Calculated properties

DFT-r2SCAN gives the (2 1 0) orthorhombic zinc tin nitride surface (Pna2_1) a surface energy per unit area of 1.7 J/m².
DFT-r2SCAN predicts that the (11-21) TmCuAl surface (P-62m) has a r²SCAN adsorption energy of H of -0.93 eV, a CH3 adsorption energy (r2SCAN) of -0.08 eV and a r²SCAN adsorption energy difference ΔE_H − ΔE_CH3 of -0.85 eV.
DFT-r2SCAN predicts that a neutral scandium-site vacancy in ScPd2In2 (P-3m1) (Sc-rich) has an energy of formation of 2.8 eV.
DFT-r2SCAN gives the (111) surface of antiperovskite Mn3ZnN (Pm-3m) a surface energy per unit area of 1.7 J/m².
HSEsol gives HfSe2S (P2_1/m) an E_f of -1.3 eV atom⁻¹.
DFT-r2SCAN predicts that the (30-31) ScIr3B2 surface (P6/mmm) has a H2O adsorption energy (r2SCAN) of -1.54 eV, a NH3 adsorption energy (r2SCAN) of -1.52 eV and a H2O adsorption energy minus NH3 adsorption energy with the r2SCAN meta-GGA functional of -0.022 eV.
DFT-r2SCAN predicts that Ta4Nb3 (R-3m) has a crystal density of 13.19 g/cc, an energy above the convex hull of competing phases of 9 meV per atom, a cohesive energy of 7.30 eV atom⁻¹ and a DOS at E_F of 1.26 per eV per atom.
DFT-r2SCAN predicts that LaCuOSe (lanthanum copper oxyselenide) (P4/nmm) has a crystal density of 6.82 g/cc, an energy above the convex hull of competing phases of -42 meV per atom and a cohesive energy of 5.52 eV atom⁻¹.
DFT-r2SCAN gives InPF6 (R-3m) an E_f of -2.6 eV atom⁻¹.
DFT-r2SCAN predicts that a neutral barium-site vacancy in Ba6Ag5 (Immm) (Ba-rich) has an energy of formation of 0.9 eV.
DFT-PBEsol predicts that Cu3Nb2O8 (P-1) has a largest local moment of 0.53 Bohr magnetons, a J_s of 0.00 T and a lowest energy among non-FM spin configurations, referenced to FM of -26 meV per magnetic atom. In experiments on Cu3Nb2O8 (P-1), the ordered moment is 0.89 μB (for Cu, the larger of two copper sites' moments, at 1.6 K, by neutron diffraction, on a powder).
DFT-r2SCAN predicts that InTaO4 (indium orthotantalate) (Pbcn) has a magnetic moment per atom of 0.0 μB/atom.